Simulation summary

With r2SCAN+rVV10, we obtain for cubic CoAl2Se4 (cobalt aluminum selenide) (Fd-3m) a computed band gap of 0.82 eV.
With r2SCAN, we obtain for trigonal YAl2Si2 (yttrium aluminum silicide) (P-3m1) a computed band gap of 0.00 eV. Measurements on YAl2Si2 (P-3m1) find a band gap of 0 eV (CaAl2Si2 type, a metal, no gap).
With HSE06, we obtain for orthorhombic ZnO (zinc oxide) (Cmmm) a computed band gap of 2.07 eV. In the lab, ZnO (P63mc) shows a band gap of 3.37 eV (300 K).
Calculations on monoclinic InAl4N5 (indium aluminum nitride) (P21) with HSE06 yield a computed band gap of 4.21 eV. As measured, Al0.8In0.2N (alloy, P63mc) has a band gap of 4.24 eV (film, along c, 300 K, spectroscopic ellipsometry).
Calculations on monoclinic Fe14O21·3H2O (C2) with r2SCAN+U+rVV10 yield a computed band gap of 2.28 eV.
With HSE06, we obtain for tetragonal SiO2 (I-42d) a computed band gap of 7.42 eV. Experiment gives SiO2 (amorphous, fused silica) a band gap of 9.0 eV (298 K).
With HSE06, we obtain for NaBa3Sc2InAs2O5 (I-4m2) a computed band gap of 1.69 eV.
Calculations on triclinic Al3V3Si2B2O16 (P1) with HSE06 yield a computed band gap of 2.76 eV.